When TiWSeTe3 (P3m1, trigonal) is calculated with DFT-LDA, the volume is 23 Å³/atom.

When W2IrNi (Pmm2, orthorhombic) is calculated with DFT (PBEsol), the formation energy is -0.1 eV/atom.

When Ba3Ti2O7 (I4/mmm, tetragonal) is calculated with SevenNet-0+D3(BJ) (machine-learned potential), the volume is 14 Å³/atom.

When Be2Zn2TeSe3 (Pm, monoclinic) (+1% (100) biaxial strain) is calculated with r2SCAN+SOC, the computed smallest direct gap is 1.838 eV.

We ran PBEsol+SOC on TaZnAl2 (I4/mmm, tetragonal) and found that its density of states within about 0.2 eV of the Fermi level is 0.395 states/eV per atom and its mean Fermi velocity is 4.708 10⁵ m/s.

When CaCdAsH (P63mc) (+1.5% uniaxial strain along [11-20]) is calculated with GAM (remark: doubtful), the mean electronic relative permittivity is 9.333 and the long-wavelength refractive index (mean over directions) is 3.055.

We ran mBEEF on Cd3SSeTe (Cm, monoclinic) and found that its computed smallest direct gap is 1.092 eV.

When Mg2Zn2SnGeO8 (C2/m, monoclinic) is calculated with SevenNet-l3i5 (machine-learned potential), the volume is 11 Å³/atom.

We ran DFT (PBEsol) on CsZnAs (C2/m) and found that its computed band gap is 1.0 eV.

When ZrTi2Nb6 (Fmmm, orthorhombic) is calculated with r2SCAN+D3(BJ)-ATM, the density of states within about 0.4 eV of the Fermi level is 1.455 states/eV per atom.

When L12 MnNi3 (Pm-3m, cubic) ([110] axis strained by +2%, remaining dimensions unchanged) is calculated with DFT-LDA, the magnetic moment is 1.2 μB/atom. In the lab, unstrained MnNi3 (Pm-3m) shows a saturation moment per atom of 1.015 μB (ordered, annealed 3 weeks at 470 C, extrapolated to infinite field and 0 K, specific magnetization).

We ran DFT-LDA on B2PAs (P-4m2, tetragonal) (remark: doubtful) and found that its mean electronic relative permittivity is 9.505 and its long-wavelength refractive index (mean over directions) is 3.083.

When Pd3TeS2Se3 (P3m1, trigonal) is calculated with HSE06+D3(BJ), the volume is 18 Å³/atom.

We ran PET-OMat-S (machine-learned potential) on rhombohedral perovskite potassium niobate (-1.5% strain applied along the [1-100] axis) and found that its volume is 14 Å³/atom. As measured, unstrained KNbO3 (P4mm) has a volume of 12.98 Å³/atom (diffraction).

When SrSbAsO6 (P312, trigonal) (at the lattice parameters of BaSbAsO6) is calculated with HSE06 hybrid DFT, the computed smallest direct gap is 4.809 eV.

We ran HSE06 hybrid DFT on rock-salt ScS (Fm-3m) (+2.4% uniaxial strain along [110]) (remark: without LO-TO splitting) and found that its highest zone-center phonon is 330 cm-1.